{"formula": "N2H8S2O5", "sg": "P1", "case": "no spin", "xc": "r²SCAN+D4", "atomic volume [Å3/atom]": 9.6, "expt.": "N2H8S2O5 (Pnma): volume 9.61 Å³/atom (diffraction)"}
{"formula": "hexagonal PbHf5", "sg": "P-62m, no. 189", "xc": "r²SCAN", "atomic volume [Å3/atom]": 22.4}
{"formula": "orthorhombic PtCa2O4", "sg": "Pbam, no. 55", "xc": "GGA-PBE", "atomic volume [Å3/atom]": 12.9}
{"formula": "tetragonal MnCdI4", "sg": "I-4, no. 82", "xc": "r²SCAN+rVV10", "atomic volume [Å3/atom]": 39.5}